Computed values

We ran MACE-MPA-0 (machine-learned potential) on orthorhombic TiPb2NbO6 in Pmm2 and found that its formation enthalpy is -2.27 eV per atom. When monoclinic Y2ScInN4 in P2/m (-0.8% equibiaxial strain in (001)) is calculated with DFT-PBE, the electron effective mass m* is 0.27 m₀. When rhombohedral MgZnO2 in R-3m is calculated with DFT-PBE, the average volume per atom is 9.9 Å³ per atom. When orthorhombic KY2CuS4 in Cmcm (+0.5% equibiaxial strain in (001)) is calculated with DFT-HSE06, the theoretical band-gap energy is 1.91 eV. We ran PET-OMAD-S (machine-learned potential) on rhombohedral Ga4PAsSb2 in R3m and found that its G_Hill is 30.13 GPa, its E_Hill is 76.87 GPa, its elastic modulus C11 is 100.8 GPa, its elastic modulus C12 is 36.82 GPa, its elastic modulus C13 is 31.37 GPa and its elastic modulus C33 is 113.8 GPa. We ran DFT-PBE on monoclinic HfMoO5 in Pm (+3% uniaxial deformation along [100], cell otherwise fixed) (remark: doubtful) and found that its electron effective mass m* is 0.73 m₀. We ran DFT-r2SCAN on tetragonal Sr3HfTi2O9 in P4/mmm and found that its formation enthalpy is -3.56 eV per atom. When ScGaN2 in P2/m is calculated with DFT-r2SCAN, the electron effective mass m* is 0.37 m₀. When trigonal GaBNAs in P3m1 is calculated with rev-vdW-DF2, the average volume per atom is 14.2 Å³ per atom. We ran DFT-PBEsol on trigonal Co4Cu3 in P3m1 (+3% shear, axes [1-100] and [11-20]) and found that its mean NN distance is 2.414 Å, its d_min(Cu–first shell) is 2.438 Å and its longest Cu–X distance (X = first-shell neighbor) is 2.548 Å. We ran DFT-PBEsol on tetragonal SnGe3Se8 in P-4 and found that its average volume per atom is 27.7 Å³ per atom. When tetragonal BaTiO3 in P4mm is calculated with DFT-PBE, the theoretical direct band gap is 2.343 eV. When it is measured, the smallest direct gap is 3.05 eV (tetragonal, single crystal, 298 K, from k^2 extrapolation, optical absorption edge). We ran MACE-MPA-0 (machine-learned potential) on cubic KLaZr2O6 in Fm-3m and found that its aggregate compressional wave velocity VP is 7.277 km/s, its transverse acoustic velocity vT in polycrystalline form is 4.024 km/s and its Debye temperature derived from elastic moduli is 547.0 K. When trigonal lutetium trifluoride in P-3m1 (+3% shear, axes [1-100] and [11-20]) is calculated with PET-MAD-S 1.6 (machine-learned potential), the strain energy per atom is 2.137 meV atom⁻¹ and the tangential stress is 1.695 GPa. When tetragonal HfCu2Al in P4mm is calculated with PET-OMat-S (machine-learned potential), the bulk modulus K is 124 GPa. We ran PET-OMat-S (machine-learned potential) on rhombohedral Sc2Ni2SnS in R3m (-2% equibiaxial strain in (0001)) and found that its average volume per atom is 17.1 Å³ per atom. When B11 TiCu is calculated with DFT-PBEsol, the electronic density of states near the Fermi level (within about 0.2 eV) is 0.598 states/eV per atom and the ⟨vF⟩ is 3.828 10⁵ m/s. When hcp ruthenium metal (under 2 GPa pressure) is calculated with DFT (LDA), the electronic density of states near the Fermi level (within about 0.2 eV) is 0.757 states/eV per atom and the ⟨vF⟩ is 7.086 10⁵ m/s. We ran AM05 on orthorhombic MgPd3 in Cmmm (remark: doubtful: it includes the strain energy of another functional's geometry) and found that its formation enthalpy is -0.42 eV per atom. When tetragonal TiAgAl2 in P4/mmm (under 3 GPa pressure) is calculated with SevenNet-0 (machine-learned potential), the minimum optical phonon frequency ω_min at the Γ point (imaginary modes negative) is 99.88 cm-1. We ran DFT-PBEsol on hexagonal niobium mononitride in P6_3mc and found that its average volume per atom is 12.8 Å³ per atom. In experiments on NbN (Fm-3m), the volume is 10.57 Å³/atom (diffraction). When tetragonal CdHgO2 in P4/mmm is calculated with DFT-PBE, the average volume per atom is 14.2 Å³ per atom. In the lab, CdHgO2 (C2/m) shows a volume of 15.04 Å³/atom (diffraction). We ran DFT (LDA) on zinc blende SiGe in F-43m (under 1 GPa pressure) and found that its theoretical direct band gap is 1.839 eV. We ran DFT (LDA) on trigonal WMoN2 in P3m1 (-1.5% equibiaxial strain in (10-10)) and found that its average volume per atom is 11.3 Å³ per atom. We ran DFT-PBEsol on monoclinic ZrTi3O8 in P2/m (-3% equibiaxial strain in (100)) and found that its mh* (harmonic average over directions) is 4.195 m₀. We ran r2SCAN+rVV10 on orthorhombic antimony sulfobromide in Pnma and found that its theoretical direct band gap is 2.092 eV. Experiment gives it a band gap of 2.22 eV. We ran vdW-DF-C09 on monoclinic Ga4Al2P5Sb in Cm ((010) plane strained biaxially by +1.6%, remaining dimensions unchanged) and found that its mh* (harmonic average over directions) is 0.190 m₀. We ran DFT-PBE on monoclinic barium dititanate in C2/m (-3% equibiaxial strain in (001)) and found that its electron effective mass m* is 0.80 m₀. When Ag2CuAl2 in R3m is calculated with EAM (force field), the elastic modulus C44 is 30.03 GPa, the νH is 0.355, the aggregate compressional wave velocity VP is 4.649 km/s, the transverse acoustic velocity vT in polycrystalline form is 2.204 km/s and the Debye temperature derived from elastic moduli is 293.2 K. When I-AuBr in I41/amd (+2% biaxial strain in the (110) plane) is calculated with PBE+D3(BJ), the strain energy per atom is 1.052 meV atom⁻¹ and the average in-plane stress (σxx + σyy)/2 (tensile > 0) is 0.300 GPa. When rhombohedral scandium aluminate in R3c (+1% equibiaxial strain in (0001)) is calculated with DFT-PBE, the average volume per atom is 10.2 Å³ per atom. As measured, unstrained ScAlO3 (Pnma) has a volume of 9.30 Å³/atom (293 K, diffraction). When tetragonal Ti2TaNbRu4 in P4/mmm (+0.8% equibiaxial strain in (001)) is calculated with DFT-PBE, the electronic density of states near the Fermi level (within about 0.2 eV) is 0.762 states/eV per atom and the average in-plane stress (σxx + σyy)/2 (tensile > 0) is 2.715 GPa.